Calculated properties

| formula | space group | case | measured | theory | remark | result |
|---|---|---|---|---|---|---|
| MgZn5O6 | P3m1 | +3% biaxial strain in the (10-10) plane, other dimensions held | - | DFT (PBEsol) | - | mean nearest-neighbour distance 2.008 Å; min. Mg–1NN distance 1.996 Å; maximum first-shell bond length around magnesium 2.034 Å |
| hexagonal WReTe4 | P-6m2 | at 1 GPa | - | rVV10 | - | V/N 26.2 Å^3/atom |
| GaSe | - | two-dimensional crystal, -1.2% biaxial strain in its plane | - | MACE-MPA-0+D3(BJ) (machine-learned potential) | - | lowest ω_opt(Γ) (< 0 if imaginary) 58.48 cm-1 |
| tetragonal PbGe | I-4m2 | - | - | DFT (PBEsol) | - | DOS near EF (about ±0.2 eV) 0.502 states/eV per atom; average Fermi velocity 11.80 10⁵ m/s |
| isoferroplatinum (Pt3Fe) | - | - | volume 14.42 Å³/atom (diffraction) | EAM (force field) | not the ground state | V/N 13.9 Å^3/atom |
| cubic LaFeO3 | Pm-3m | at 2.5 GPa | LaFeO3 (orthorhombic perovskite, Pnma) at ambient pressure: ordered moment 4.4 μB (for Fe, neutron diffraction) | PW91 | doubtful | maximum site-projected spin moment 2.570 Bohr magnetons |
| orthorhombic Si5C4Ge | Imm2 | -2.25% biaxial strain in the (001) plane | - | r2SCAN meta-GGA | doubtful | strain energy 13.82 meV atom⁻¹ |
| monoclinic HfTaC2 | P2/m | +3.6% uniaxial strain along [100] | - | r2SCAN meta-GGA | - | DOS near EF (about ±0.4 eV) 0.248 states/eV per atom |
| C14 HfAl2 | P63/mmc | - | - | DFT (PBEsol) | - | DOS near EF (about ±0.4 eV) 0.354 states/eV per atom |
| trigonal Sn2PbS3 | P-3m1 | - | - | mBJ | - | computed lowest direct bandgap 0.406 eV |
| tetragonal LiInSnSb2 | P-4m2 | - | - | WC | - | lowest ω_opt(Γ) (< 0 if imaginary) 29.96 cm-1 |
| orthorhombic Pb11Bi | Pmm2 | +0.8% uniaxial strain along [001] | - | DFT (PBEsol) | doubtful: the k-mesh, or the interpolation on it, may be too coarse | cell parameter a 3.466 Å; unit-cell edge length b 17.08 Å; unit-cell parameter c 6.061 Å; mean nearest-neighbour distance 3.460 Å; min. Bi–1NN distance 3.466 Å; maximum first-shell bond length around bismuth 3.576 Å |
| VMoCo2Si2 | P-4m2 | at 1.5 GPa | - | DFT (PBE) | - | cell parameter a 3.866 Å; unit-cell parameter c 5.474 Å; crystal density 6.514 g/cc; mean nearest-neighbour distance 2.364 Å; min. V–1NN distance 2.357 Å; maximum first-shell bond length around vanadium 2.357 Å |
| cubic V4GeS8 | - | - | - | PET-OMat-S (machine-learned potential) | - | V/N 17.5 Å^3/atom |
| TiW3 | P2/m | - | - | DFT (PBEsol) | - | computed band gap 0.00 eV |
| trigonal Ti2Si3C5 | P3m1 | +1% uniaxial strain along [0001] | - | DFT (PBEsol) | doubtful | directionally averaged hole effective mass (harmonic mean) 0.824 m₀ |